Simulation summary

Q: What does v2-sregTM give for the (11-20) surface of Ta3WC3 (R3m) (6.1 Å film)?
A: The density of states within about 0.2 eV of the Fermi energy is 0.657 states/eV per atom.

Q: What does HSE06 give for monoclinic Zr2Hf3N4 (C2/m, no. 12)?
A: The ΔEf is -1.64 eV per atom.

Task: estimate the PBEsol result for the (110) facet of fergusonite NbGdO4 (9.6 Å thick layer).
Answer: ionisation energy 5.25 eV

Task: estimate the r2SCAN result for Al(Ga) (site 1 of 4) in rhombohedral Ga4InNAs4 (R3m, no. 160) (1 in every 16 substituted).
Answer: ΔE_sub -0.33 eV

Task: estimate the r2SCAN+rVV10 result for Ti(Mo)[0] (site 2 of 2) in orthorhombic NbMo2TiSe8 (Pmm2, no. 25) (24-atom supercell).
Answer: mean radial displacement of the defect's first coordination shell (positive outward) 0.016 angstrom and max. displacement of host atoms 0.106 angstrom

Q: What does HSE06 give for Sb(Cd) (site 1 of 3) in monoclinic Cd3Mg2Te5 (Cm, no. 8) (1 in every 9 substituted)?
A: The theoretical largest energy gap near the Fermi level is 1.246 eV, the theoretical energy of the lowest unoccupied state relative to the highest occupied state is 1.246 eV, the cell spin magnetic moment is 1 μB and the largest single-site spin moment (m_max) is 0.480 μB.
Measurements on Cd0.6Mg0.4Te (alloy, F-43m) find a band gap of 2.35 eV (film, 5 K).

Task: estimate the r2SCAN+D3(BJ) result for V(Cu)[0] (next to 4 Ag and 8 Cu) in tetragonal Cu3Ag2 (P42/m, no. 84) (30-atom cell, Ag-rich growth conditions).
Answer: E_form 1.18 eV

Task: estimate the HSE06 result for the (110) facet of tetragonal SnTe3 (P4/mmm, no. 123) (18.9 Å thick layer) (remark: doubtful).
Answer: vacuum work function 4.44 eV

Q: What does PBEsol+D4 give for the (11-20) facet of trigonal ULi2N2 (P-3m1, no. 164) (3.4 Å thick layer)?
A: The density of states within about 0.2 eV of the Fermi energy is 0.937 states/eV per atom, the spin polarization ratio near the Fermi energy is 76.64 % and the largest single-site spin moment (m_max) is 1.044 μB.

Q: What does r2SCAN give for Bi(Au) in tetragonal Au2Ti (I4/mmm, no. 139) (1 in every 18 substituted)?
A: The unit cell dimension a is 3.443 angstrom, the c lattice constant is 8.769 angstrom, the mean dopant-site bond length (CN = 10) is 2.928 angstrom and the volume change per atom is 2.680 %.

Q: What does HSE06 give for the (11-20) facet of trigonal SnAuAs (P3m1, no. 156) (9.8 Å thick layer)?
A: The theoretical E_gap is 0.00 eV.

Task: estimate the PBEsol+D3(BJ) result for triclinic SnCd2GePSb3 (P1, no. 1) (remark: doubtful: it includes the strain energy of another functional's geometry).
Answer: ΔH_mix relative to Cd2Sn2PSb3 (C2) and Cd2Ge2PSb3 (C2) 2.980 meV/atom

Task: estimate the PBEsol result for V(B)[0] in AlB2-type HfB2 (P6/mmm, no. 191) (24-atom cell, Hf-rich growth conditions).
Answer: E_form 2.20 eV

Q: What does r2SCAN+D3(BJ) give for a sheet of monoclinic TiHf3S3Se5 (Pm, no. 6) (1-layer)?
A: The ΔEf is -1.52 eV per atom.

Q: What does HISS give for the (001) facet of tetragonal CoRh4V4 (I4/mmm, no. 139) (3.6 Å thick layer)?
A: The theoretical E_gap is 0.00 eV.

Task: estimate the PBEsol+SOC result for monoclinic Cr5NaSe8 (C2/m, no. 12).
Answer: largest single-site spin moment (m_max) 3.025 μB and magnitude of the largest atomic orbital magnetic moment 0.004 μB

Task: estimate the LDA result for tetragonal Al2CdTe4 (P-42m, no. 111).
Answer: theoretical largest energy gap near the Fermi level 1.311 eV and theoretical energy of the lowest unoccupied state relative to the highest occupied state 1.311 eV

Task: estimate the HSE06 result for the (010) facet of monoclinic Ba4SbBr5 (C2/m, no. 12) (4.9 Å thick layer).
Answer: ionisation energy 4.15 eV

Q: What does HSE06 give for a substitutional vanadium impurity at the Mo site in hexagonal AlMoTiN (P63mc, no. 186) (1 in every 8 substituted)?
A: The density of states within about 0.4 eV of the Fermi energy is 0.426 states/eV per atom.

Q: What does GAM give for C substituting for N (next to 1 Y and 5 Zr) in YZr2N3 (I4/mmm) (1 in 15)?
A: The density of states within about 0.4 eV of the Fermi energy is 0.247 states/eV per atom.

Q: What does HSE06 give for monoclinic Ta4Se3S3 (Pm, no. 6)?
A: The mean atomic volume is 18.8 Å3/atom.

Task: estimate the rVV10 result for S(i)[0] in monoclinic PtSnS2Te2 (Pm, no. 6) (24-atom supercell).
Answer: density of states within about 0.4 eV of the Fermi energy 0.260 states/eV per atom

Q: What does PBEsol give for Li6AgPdGa4Al6 (P-62m)?
A: The compression modulus is 66 GPa.

Task: estimate the optB88-vdW result for triclinic Zr2TiHfSe2Te6 (P1, no. 1).
Answer: density of states within about 0.4 eV of the Fermi energy 0.326 states/eV per atom